trigonal NbSnS$_2$Se$_2$ in P$\bar{3}$m1, under biaxial strain of -2.4% in the (0001) plane by r²SCAN+D3(BJ) -> average volume per atom 21.7 A^3/atom
LiAs3O8 in C2/m by r²SCAN+rVV10 -> average volume per atom 11.0 A^3/atom
cubic TlPN$_2$ in Fd$\bar{3}$m by rVV10 -> average volume per atom 13.5 A^3/atom
cubic MgTiZn$_2$ in Fm$\bar{3}$m by HSE -> average volume per atom 16.2 A^3/atom
monoclinic ordered Si$_{0.5}$Ge$_{0.125}$Sn$_{0.375}$ in P2, uniaxially strained by +2.4% along [001] by AM05 -> average volume per atom 25.8 A^3/atom
Na3HgF6 in R3, at 12 GPa by HSE12s -> average volume per atom 11.8 A^3/atom
half-Heusler ScAuSn in F$\bar{4}$3m, under 4 GPa pressure by AM05 -> average volume per atom 21.2 A^3/atom; vs experiment: ScAuSn (F-43m) at ambient pressure: volume 22.04 Å³/atom (diffraction)
tetragonal BaZn$_2$InSn in I$\bar{4}$m2 by PET-MAD-S 1.6 (machine-learned potential) -> average volume per atom 25.2 A^3/atom
monoclinic Li$_2$Ga$_2$Se$_3$Te in C2 by PET-OMat-S (machine-learned potential) -> average volume per atom 25.6 A^3/atom
trigonal Pt$_2$Ag in P$\bar{3}$m1 by EAM (force field) -> average volume per atom 15.3 A^3/atom
orthorhombic TiTa$_3$Si$_2$ in Fmm2, under biaxial strain of +1% in the (001) plane by GGA-PBEsol -> average volume per atom 15.8 A^3/atom
trigonal Ba$_3$Hg$_2$Cd$_2$As$_4$ in P$\bar{3}$m1 by WC -> average volume per atom 27.5 A^3/atom
TaMoRuPt in Ama2 by SG4 -> average volume per atom 15.4 A^3/atom
orthorhombic La$_3$In$_2$ in Immm by GGA-PBEsol -> average volume per atom 30.5 A^3/atom
Zr2PdBi3 in P-4m2 by PET-MAD-S 1.6 (machine-learned potential) -> average volume per atom 24.3 A^3/atom
rhombohedral Be$_2$Zn$_3$Se$_4$Te in R3m, under biaxial strain of -2% in the (11$\bar{2}$0) plane by HSE -> average volume per atom 21.2 A^3/atom